Compound, Space group, Case, Theory, Remark, Result, measured
BaSrSbVO6, #216, -, PET-OMat-S (machine-learned potential), -, Voigt–Reuss–Hill shear modulus 53.11 GPa; isotropic Young's modulus in the Voigt–Reuss–Hill (VRH) scheme 142.7 GPa; maximum zone-centre vibrational frequency of the computational cell 770.2 cm-1; VRH Poisson's ratio 0.343; vL (polycrystal) 6.048 km s⁻¹; transverse sound velocity vt of the polycrystalline aggregate 2.955 km s⁻¹, -
ordered Si0.375Ge0.625, #215, -, PET-OMat-S (machine-learned potential), -, bulk modulus B0 69 GPa, -
LaScH4 (11-20), #166, slab thickness = 7.3 Å, PBE, -, work function Φ 1.87 eV, -
KIn4, I4/mmm, "Hf substituting for K, 1 in 5", r2SCAN, doubtful: it includes the strain energy of another functional's geometry, substitution energy 2.83 eV, -
ordered AlAs0.25P0.75, #186, -, PBEsol, -, E_form -0.53 eV/atom, -
InGaAl2S6, R3, -, r2SCAN+D4, -, directionally averaged hole effective mass (harmonic mean) 0.660 m_0; Voigt–Reuss–Hill shear modulus 45.60 GPa; isotropic Young's modulus in the Voigt–Reuss–Hill (VRH) scheme 118.7 GPa; maximum zone-centre vibrational frequency of the computational cell 388.8 cm-1; VRH Poisson's ratio 0.301; vL (polycrystal) 6.425 km s⁻¹, -
ordered In0.8Ga0.2As0.4Sb0.6 (11-20), #160, slab thickness = 6.7 Å, PBE, -, electron affinity χ 4.32 eV, -
ordered GaP0.5As0.5, #160, "neutral gallium on the phosphorus site (site 2 of 2), 32-atom supercell", PBEsol, doubtful, total spin moment ms of the cell 0.123 μB; max. atomic spin moment ms 0.016 μB, -
V2MoO8, -, "tin-for-vanadium substitution (site 2 of 2) in a sheet, 1 out of 6", r2SCAN, doubtful: it includes the strain energy of another functional's geometry, substitution energy 5.62 eV, -
TaWMo (100), #42, slab thickness = 7.9 Å, PET-OMat-S (machine-learned potential), -, γ_surf 3.37 J m-2, -
GeSi5 (100), #44, 5.8 Å layer with hydrogen surface passivation, SCAN, -, valence band maximum below the vacuum level 5.04 eV, -
ordered Ga0.5Al0.5Sb0.25As0.75, #160, -, PET-MAD-S 1.6 (machine-learned potential), -, maximum zone-centre vibrational frequency of the computational cell 373.9 cm-1, -
K2BrI, P4/mmm, "Se substituting for I, 1 in 8", PBE, -, a-axis lattice constant 4.164 Å; unit cell dimension c 8.415 Å; average bond length at the dopant site (8 nearest neighbors) 3.591 Å; relative variation of the volume per atom -1.495 %, -
GeTiO3, #148, "2D sheet, 1 layer thick", rev-vdW-DF2, -, E_form -2.44 eV/atom, -
CsCl-type YZn, -, "mercury-for-zinc substitution, 1 out of 16", optB88-vdW, -, D(E) averaged from about 0.4 eV below to about 0.4 eV above EF 0.912 states/eV per atom, -
rhombohedral Sb, R-3m, "Ge substituting for Sb, 12.5% Ge", vdW-DF-cx, doubtful, D(E) averaged from about 0.4 eV below to about 0.4 eV above EF 0.331 states/eV per atom, -
CuSnO2, P4mm, -, PBE+D3(BJ), -, volume 15.1 Å3/atom, -
Cd4Hg2SSe5, #156, "neutral vacant cadmium site (site 4 of 4), 36-atom supercell, referenced to the pure elements", vdW-DF-cx, doubtful: it includes the strain energy of another functional's geometry, formation enthalpy 3.37 eV, -
ordered Cs0.5Li0.5Cl, #129, -, PBEsol, -, volume 27.4 Å3/atom, -
YSi2NbO8, I-4m2, "Ga substituting for Si (site 1 of 2), 25% Ga", PBE, -, a-axis lattice constant 6.789 Å; unit cell dimension c 6.102 Å; average bond length at the dopant site (4 nearest neighbors) 1.832 Å; relative variation of the volume per atom 3.595 %, -
HfCoNiSi2, #119, "copper-for-silicon substitution, 1 out of 10", PBEsol, -, a-axis lattice constant 3.676 Å; unit cell dimension c 9.688 Å; average bond length at the dopant site (5 nearest neighbors) 2.315 Å; relative variation of the volume per atom -0.188 %, -
Ni2GaAs, Pmn21, "(100) surface, 3.5 Å film", PBEsol, doubtful: it includes the strain energy of another functional's geometry, γ_surf 1.32 J m-2, -
SnSi13, #146, "cobalt-for-silicon substitution (site 4 of 5), 1 out of 26", PET-OMat-S (machine-learned potential), -, substitution energy 1.66 eV, -
chalcopyrite cadmium silicon diarsenide, -, "aluminum-for-cadmium substitution, 1 out of 8", r2SCAN, -, substitution energy 0.54 eV, -
MoReS4, #12, -, PBE, doubtful: it includes the strain energy of another functional's geometry, E_form -0.63 eV/atom, -
ordered CdS0.2Te0.8 (11-20), #160, slab thickness = 6.7 Å, LDA, -, average nearest-neighbour interatomic distance 2.658 Å; film thickness measured between the outermost atomic centers 4.995 Å; minimum distance between any two atoms 2.438 Å, -
epsilon-iron monosilicide (001), #198, slab thickness = 8.8 Å, HSE06, -, max. atomic spin moment ms 2.764 μB, -
nickel(II) carbonate (NiCO3), #167, -, CHGNet 0.3.0 (machine-learned potential), not the ground state, volume 9.4 Å3/atom, volume 8.98 Å³/atom (diffraction)
Fe2PtPd (110), #47, slab thickness = 8.8 Å, PET-OMat-S (machine-learned potential), -, γ_surf 1.69 J m-2, -
InAlPAs, Cc, -, PBEsol, -, E_form -0.35 eV/atom, -
CrSi2-type niobium digermanide (0001), -, slab thickness = 4.5 Å, r2SCAN, doubtful: it includes the strain energy of another functional's geometry, γ_surf 1.73 J m-2, -
ordered Ba0.5Sr0.5Cu2B2O6, #97, -, PBE, not the ground state; doubtful, calculated VBM–CBM gap 0.19 eV, -